CrAu4 in #87 by DFT (PBE) => volume 18 Å³ per atom
TiTaC in #74 by PET-OMAD-S (machine-learned potential) => volume 13 Å³ per atom
indium in #139 by DFT (r2SCAN) => volume 26 Å³ per atom [measured: volume 25.49 Å³/atom (diffraction)]
TiVCo2Si2 in #31 by DFT (PBE) => volume 13 Å³ per atom
Al3In3P4As2 in Cm by PET-MAD-S 1.6+D3(BJ) (machine-learned potential) => volume 23 Å³ per atom
GST124 in #166 by DFT-LDA => volume 29 Å³ per atom
B1 scandium nitride by r2SCAN+D3(BJ)-ATM => volume 11 Å³ per atom [measured: volume 10.94 Å³/atom (diffraction)]
Ba3Al2Si2 in Immm by PET-OMAD-S (machine-learned potential) => volume 30 Å³ per atom [measured: volume 29.86 Å³/atom (diffraction)]
cubic boron arsenide in #216 by PET-OMat-S (machine-learned potential) => volume 14 Å³ per atom [measured: volume 13.63 Å³/atom (diffraction)]
tungsten difluoride dioxide in #26 by rev-vdW-DF2 => volume 20 Å³ per atom
Zn4Se3Te in Amm2 by DFT (PBEsol) => volume 24 Å³ per atom
Sc2Ni2Sn in #127 by PET-OMat-S (machine-learned potential) => volume 17 Å³ per atom [measured: volume 17.00 Å³/atom (diffraction)]
LaNi2Si2 in I4/mmm by DFT (PBEsol) => volume 16 Å³ per atom
silicon by DFT (r2SCAN) => volume 20 Å³ per atom [measured: volume 20.02 Å³/atom (298 K, diffraction)]
SiO2 in P6222 by r2SCAN+D3(BJ) => volume 14 Å³ per atom [measured: volume 13.23 Å³/atom (diffraction)]
CSi3 in #148 by RPBE (remark: doubtful: the cells may differ in a second way, such as a distortion that only some of them made, so their differences needn't come from the stated change) => volume 14 Å³ per atom
ordered In0.5Ga0.5As0.5Sb0.5 in #25 by DFT (PBE) => volume 30 Å³ per atom
Mg2Cu2SnSb in #31 by PET-OMat-S (machine-learned potential) => volume 20 Å³ per atom
LaLuO3 in P3m1 by DFT (PBE) => volume 15 Å³ per atom
MnMoN2 in P63/mmc by DFT-LDA => volume 9 Å³ per atom
Mo8MnCoPt2Ni4 in #139 by DFT (r2SCAN) => volume 14 Å³ per atom
BaCoNiAs2 in #119 by PET-OMat-S (machine-learned potential) => volume 20 Å³ per atom
Cs4Ag3AuO4 in #42 by r2SCAN+rVV10 => volume 26 Å³ per atom
aluminium fluoride in #166 by DFT (PBEsol) => volume 12 Å³ per atom [measured: AlF3 (R-3c): volume 10.90 Å³/atom (diffraction)]
CsRbHfF6 in P3m1 by PET-MAD-S 1.6 (machine-learned potential) => volume 18 Å³ per atom
Cu2InAlO4 in P-3m1 by SevenNet-l3i5 (machine-learned potential) => volume 12 Å³ per atom
hcp silver by EAM (force field) => volume 17 Å³ per atom [measured: volume 17.81 Å³/atom (diffraction)]
half-Heusler TaFeSb in #216 by DFT (PBEsol) => volume 17 Å³ per atom
IrCo3 in #36 by DFT (PBE) => volume 12 Å³ per atom
ordered InGa0.5Al0.5Se3 in #8 by PBE+D3(BJ) => volume 27 Å³ per atom
gallium antimonide by DFT (PBE) => volume 30 Å³ per atom
ScInAlN3 in #44 by PET-OMAD-S (machine-learned potential) => volume 11 Å³ per atom